Computed values

Within r2SCAN+rVV10, Ba2Au in I4/mcm is found to have a volume of 40 Å3/atom. FeGa4In in I4/mcm was studied in r2SCAN, where its volume equals 18 Å3/atom. Within HSE06, ordered In0.5Ga0.5Al2NP2 in Cm is found to have a volume of 17 Å3/atom. Within r2SCAN, Mg4MnPd5 in P4/mmm (remark: not the ground state) is found to have a volume of 16 Å3/atom. Within rev-vdW-DF2, TlAg3Al2F10 in Pmm2 is found to have a volume of 16 Å3/atom. Mg2PtH4 in Fmmm was studied in r2SCAN, where its volume equals 9 Å3/atom. Mo3IrPt2 in P2/m was studied in r2SCAN+D3(BJ), where its volume equals 15 Å3/atom. Within PBEsol, NbAu2 in P6/mmm is found to have a volume of 17 Å3/atom. In experiments on it, the volume is 16.69 Å³/atom (diffraction). Within MACE-MPA-0+D3(BJ) (machine-learned potential), strontium zinc tantalate in P-3m1 is found to have a volume of 13 Å3/atom. Ti5Mn4Fe in P4/mmm was studied in r2SCAN (remark: doubtful), where its volume equals 14 Å3/atom. Within SOGGA, LiVOsPb in F-43m is found to have a volume of 15 Å3/atom. Eu2CuAu3Ge4 in C222 was studied in SevenNet-l3i5 (machine-learned potential), where its volume equals 21 Å3/atom. Within MACE-MPA-0 (machine-learned potential), Ca3SnO in P4/mmm is found to have a volume of 23 Å3/atom. Experimentally, Ca3SnO (Pm-3m) has a volume of 22.59 Å³/atom (diffraction). Within PET-OMAD-S (machine-learned potential), ordered Mg0.75Hg0.25Se0.75Te0.25 in Pm is found to have a volume of 28 Å3/atom. Within PET-OMat-S (machine-learned potential), BaWN3 in C2/m is found to have a volume of 17 Å3/atom. Within PET-OMat-S (machine-learned potential), Ti2Co6B in Fm-3m is found to have a volume of 11 Å3/atom.